Simulation summary

DFT-LDA run on MnPd5Sb (P4/mmm) (remark: without LO-TO splitting) finished: highest Γ-point phonon frequency = 236 cm⁻¹
GGA-PBEsol run on HfIrSi (Pnma) finished: incompressibility = 228 GPa
GGA-PBEsol run on CaTeO4 (I41/a) (remark: doubtful) finished: ΔEf = -1.84 eV/atom
GGA-PBEsol run on Ta2Cr2AlC3 (P63/mmc), -1% (0001) biaxial strain finished: cell volume per atom = 11.1 Å^3/atom
DFT-LDA run on Sc2ZrPd (P4/mmm) finished: cell volume per atom = 19.2 Å^3/atom
MACE-MPA-0+D3(BJ) (machine-learned potential) run on InAlWO6 (P-31c), ε_biax = +2.4% in the (11-20) plane, all other strains zero finished: strain energy per atom = 13.98 meV per atom, average of the two in-plane principal stresses (tension taken as positive) = 7.834 GPa
r²SCAN run on KAgH3 (I4/mmm) finished: electron band mass = 0.15 m_e
MACE-MPA-0 (machine-learned potential) run on Ca2Ir2Al (Immm) (remark: without LO-TO splitting) finished: highest Γ-point phonon frequency = 319 cm⁻¹
PBEsol+D3(BJ) run on Ge2H6O2Te (Cmcm) finished: electron band mass = 0.52 m_e
r²SCAN run on Ni3CuAl2 (P3m1) finished: cell volume per atom = 11.8 Å^3/atom
HSE run on Ga4Al3P3Sb4 (R3m), -1.6% biaxial strain in the (0001) plane finished: calculated Eg^dir = 0.163 eV
GGA-PBEsol run on MgCu2SiSe4 (Pmn21), +1% uniaxial strain along [010], other dimensions held finished: hole effective mass mh* harmonically averaged over directions = 0.374 m_e, strain energy per atom = 0.590 meV per atom, uniaxial stress (tension positive) = 0.954 GPa
GGA-PBEsol run on Ca2Ni3CuSiGe (P3m1) finished: incompressibility = 81 GPa
PET-OMAD-S (machine-learned potential) run on Sn2Ge5Se7 (R-3m) finished: incompressibility = 61 GPa
SevenNet-l3i5 (machine-learned potential) run on Mg8Si3GeO16 (Pm) finished: cell volume per atom = 10.9 Å^3/atom
rigid-ion Morse (force field) run on tetragonal CaTiO3 (I4/mcm), -1.5% strain applied along the [001] axis finished: cell volume per atom = 11.2 Å^3/atom; vs measured: unstrained CaTiO3 (I4/mcm): volume 11.76 Å³/atom (298 K, diffraction)
GGA-PBEsol run on PtPd4Cu3 (Pmmm) finished: incompressibility = 200 GPa
MS-PBEl run on Ru3Pt (Imm2), applied [100]–[010] shear of +4.5% finished: average DOS within approximately ±0.2 eV of the Fermi level = 1.020 states/eV per atom, average Fermi velocity = 3.920 10⁵ m/s
PET-OMat-S (machine-learned potential) run on MgV2O5 (Cmcm), +1.12% shear strain between [001] and [100] finished: strain energy per atom = 0.450 meV per atom, shear stress = 0.932 GPa
rev-vdW-DF2 run on GaAlAs2 (P63mc) finished: cell volume per atom = 22.5 Å^3/atom
HSE run on Fe5Al (C2/m), spins ferromagnetic finished: total magnetic moment per atom = 2.27 μB/atom
GGA-PBEsol run on MgHgPb2P4 (I-4) finished: ΔEf = 0.07 eV/atom
HSE run on Ag2Al2STe3 (P1), ordered, space group P1, 50% unlike pairs finished: cell parameter a = 6.295 Å, b-axis length = 6.176 Å, c = 7.219 Å, crystal density = 5.034 g/cm³, mean NN distance = 2.493 Å
SevenNet-l3i5 (machine-learned potential) run on In3Ga2N5 (I-4m2) finished: incompressibility = 142 GPa